Task: estimate the PET-OMat-S (machine-learned potential) result for NiAs-type molybdenum mononitride (+1% (0001) biaxial strain).
Answer: V/N 10.2 A^3/atom
Experiment gives unstrained MoN (P63mc) a volume of 10.01 Å³/atom (diffraction).

Task: estimate the DFT-PBE result for NbZr2SiO8 (space group #65).
Answer: V/N 11.5 A^3/atom

Task: estimate the PET-OMat-S (machine-learned potential) result for CoMnP (space group #62).
Answer: V/N 11.3 A^3/atom
When it is measured, the volume is 11.64 Å³/atom (diffraction).

Task: estimate the PET-MAD-S 1.6 (machine-learned potential) result for TiBi2ScO6 (space group #146).
Answer: V/N 12.9 A^3/atom

Task: estimate the PET-OMAD-S (machine-learned potential) result for BiAuTe2 (space group #156).
Answer: V/N 35.8 A^3/atom

Task: estimate the MACE-MPA-0 (machine-learned potential) result for TiNb2Sr3O9 (space group #164) (under uniaxial strain of -0.75% in the [0001] direction).
Answer: V/N 13.1 A^3/atom

Task: estimate the rev-vdW-DF2 result for SnHfS3Se (space group #156).
Answer: V/N 23.2 A^3/atom

Q: What does DFT-PBEsol give for RuHfN (space group #6)?
A: The V/N is 13.0 A^3/atom.

Task: estimate the DFT-PBE result for HgBe3O4 (space group #121).
Answer: V/N 9.2 A^3/atom

Task: estimate the MACE-MPA-0 (machine-learned potential) result for Al2V3N (space group #213) (+3% (001) biaxial strain).
Answer: V/N 12.7 A^3/atom

Q: What does DFT-PBEsol give for NbHfO4 (space group #115) (under uniaxial strain of -3% in the [100] direction)?
A: The V/N is 10.4 A^3/atom.

Q: What does DFT-PBEsol give for AlGa3Sb4 (space group #160)?
A: The V/N is 28.7 A^3/atom.